Computed values

* tetragonal Y$_2$PS (P4/mmm): DFT (LDA) density of states within about 0.4 eV of the Fermi level 0.296 states/eV per atom
* tetragonal FeAg intermetallic (P4/mmm): AM05 density of states within about 0.4 eV of the Fermi level 0.915 states/eV per atom, spin polarisation near the Fermi level -68.34 %, largest spin moment on one atom 2.854 μB
* B2 CoAl: DFT (LDA) density of states within about 0.4 eV of the Fermi level 0.471 states/eV per atom
* TiFe (Pm-3m): DFT-PBEsol density of states within about 0.4 eV of the Fermi level 0.467 states/eV per atom, shear modulus (Hill average) 102.8 GPa, Young's modulus (Hill average) 265.3 GPa, elastic constant C11 419.8 GPa, elastic constant C12 106.3 GPa, elastic constant C44 77.01 GPa [experiment: C11 = 310 GPa (B2 (CsCl type), ultrasonic resonance and velocity), C12 = 86 GPa (B2 (CsCl type), ultrasonic resonance and velocity), C44 = 74.9 GPa (B2 (CsCl type), ultrasonic resonance and velocity)]
* bct Sn (I4/mmm): r²SCAN+rVV10 density of states within about 0.4 eV of the Fermi level 0.507 states/eV per atom
* C14 SrMg$_2$ (P6$_3$/mmc): revTPSS density of states within about 0.4 eV of the Fermi level 0.730 states/eV per atom
* B1 ZrN: LAK density of states within about 0.4 eV of the Fermi level 0.313 states/eV per atom
* Au (Fm-3m): optB88-vdW density of states within about 0.4 eV of the Fermi level 0.318 states/eV per atom
* tetragonal RuRh intermetallic (P4/mmm): DFT-PBEsol density of states within about 0.4 eV of the Fermi level 1.082 states/eV per atom, shear modulus (Hill average) 201.0 GPa, Young's modulus (Hill average) 499.5 GPa, highest zone-centre vibration of the computed cell 214.0 cm⁻¹, Poisson's ratio (Hill average) 0.242, longitudinal speed of sound in a polycrystal 6.843 km/s
* ZrNi2Si2 (Fmmm): DFT-r2SCAN density of states within about 0.4 eV of the Fermi level 0.574 states/eV per atom
* cubic Sn$_4$SbAs$_3$ (Pm-3m): DFT-PBEsol (remark: doubtful) density of states within about 0.4 eV of the Fermi level 0.382 states/eV per atom, shear modulus (Hill average) 33.78 GPa, Young's modulus (Hill average) 87.30 GPa, Poisson's ratio (Hill average) 0.292, longitudinal speed of sound in a polycrystal 4.079 km/s, transverse speed of sound in a polycrystal 2.210 km/s
* tetragonal hafnium scandium nitride HfScN$_2$ (P4/mmm): DFT-PBE density of states within about 0.4 eV of the Fermi level 0.209 states/eV per atom, energy of mixing from HfN and ScN in the Fm-3m structure -85.65 meV/atom